Calculated properties

Compound & Space group & System & Functional & V/N [Å3/atom] & experiment \\
\hline
Hg2MgTe3 & Cmc21, No. 36 & - & BLYP & 38.7 & - \\
SnSi7 & Amm2 & - & r2SCAN & 21.7 & - \\
MgCdSe2 & I41/amd & - & r2SCAN & 21.9 & - \\
Bi2CaBaO4I2 & Amm2, No. 38 & - & PBEsol & 22.8 & - \\
AuAgMgCa & Cm, No. 8 & - & r2SCAN & 22.4 & - \\
orthorhombic PbCsBr3 & Pnma, No. 62 & -1.6% uniaxial strain along [010] & PBEsol & 36.5 & unstrained PbCsBr3 (Pnma): volume = 39.66 Å³/atom (293 K, diffraction) \\
SnAlAg2 & P4/mmm, No. 123 & - & LDA & 18.0 & - \\
Mn3ZnC & Pm-3m & +2.4% biaxial strain in the (110) plane & MS-B86bl & 12.7 & - \\
Ir3Ca2Si & R-3m, No. 166 & - & HSE06 & 17.1 & - \\
Pd3W2MoHf6 & Cmmm, No. 65 & - & SevenNet-l3i5 (machine-learned potential) & 18.3 & - \\
Zr4CO & P2/m, No. 10 & - & MS0 & 16.6 & - \\
AgSr2LiO4 & P4/mmm, No. 123 & +1.5% uniaxial strain along [001] & AM05 & 14.1 & - \\